r2SCAN+D4 run on As4Te3S3 (Cm), +1.2% biaxial strain in the (001) plane (remark: doubtful) finished: effective mass of electrons = 0.28 m₀
r2SCAN run on MgCu3 (Pmmn) finished: reflectance R at λ = 589 nm = 82.29 %, 589 nm extinction coefficient = 4.172, 193 nm refractive index = 0.797, 193 nm extinction coefficient = 1.531
PBEsol+DMFT run on WMnFeZn (F-43m, No. 216) finished: largest paramagnetic-state d-shell local moment at long times = 0.754 Bohr magnetons, maximum instantaneous local moment of a d shell = 2.025 Bohr magnetons, mass enhancement factor = 1.617
MS-PBEl run on Ag, (111) biaxial strain, ε = +1.5% (remark: doubtful: the k-mesh, or the interpolation on it, may be too coarse) finished: V/N = 17.5 A^3/atom [measured: unstrained Ag (Fm-3m): volume 17.05 Å³/atom (293 K, diffraction)]
HSE06 run on Cu9Zn2Ge (P4/mmm) finished: electronic DOS in a window of about ±0.4 eV centered on the Fermi energy = 0.204 states/eV per atom
r2SCAN run on K4WO5 (I4, No. 79) finished: bulk modulus K = 31 GPa
PBEsol run on VHf2NbO8 (Cmm2) finished: magnetic moment = 0.17 μ_B/atom
PBEsol run on Y5SiSe4 (I4/m, No. 87) finished: elastic tensor component C33 = 218.0 GPa, elastic tensor component C44 = 30.47 GPa, Voigt-Reuss-Hill Poisson ratio ν_VRH = 0.258, speed of sound (longitudinal, polycrystalline) = 5.086 km/s, transverse acoustic velocity vT in polycrystalline form = 2.904 km/s, Debye temperature from elastic constants = 336.3 K
MACE-MPA-0 (machine-learned potential) run on CdPbAs2 (Ama2, No. 40) finished: V/N = 30.9 A^3/atom
r2SCAN+D3(BJ) run on C48H20Cl4 (P-1, No. 2), 2 GPa (remark: doubtful: two programs disagree under rVV10) finished: unit-cell edge length a = 3.690 Å, unit-cell edge length c = 14.50 Å [measured: C48H20Cl4 (P-1): a = 4.074, b = 14.151, c = 14.771 Å (single crystal, 200 K, single-crystal X-ray diffraction, on the paper's own axes)]
HSE06+D3(BJ) run on C10H4As2S2 (P2_1/c, No. 14) finished: V/N = 12.1 A^3/atom
mBEEF run on WRu3CoSi5 (P4mm, No. 99) finished: calculated electronic band gap = 0.00 eV
HSE06 run on ordered AgAl0.5Ga0.5STe (C2, No. 5) finished: E_form = -0.57 eV/atom
BEEF-vdW run on Sr2RuFeO6 (C2/m, No. 12), uniaxially strained by -1% along [100] (remark: doubtful: the result may owe much to the strain of another method's geometry) finished: magnetic moment = 0.70 μ_B/atom
r2SCAN run on CdSnP2 (P-4m2, No. 115) finished: V/N = 25.5 A^3/atom
r2SCAN+D3(BJ) run on CaAu2GeS2Se2 (C2), +2.4% biaxial strain in the (100) plane, other dimensions held finished: effective mass of electrons = 0.34 m₀